First-principles data

Calculations on Ag2ZnSiTe4 [I-4] with TASK yield a theoretical widest gap near the Fermi level of 1.651 eV and a theoretical gap between filled and empty levels of 1.651 eV. With DFT-HSE06, we obtain for substitutional Pt on the Sn site (Pt_Sn) in tetragonal TiSn2O4 [P42/mbc, No. 135] (1 out of 8) (remark: doubtful) a theoretical widest gap near the Fermi level of 1.293 eV. Experiment gives undoped TiSn2O4 (P42/mbc) a band gap of 1.5 eV (powder, surface photovoltage spectroscopy).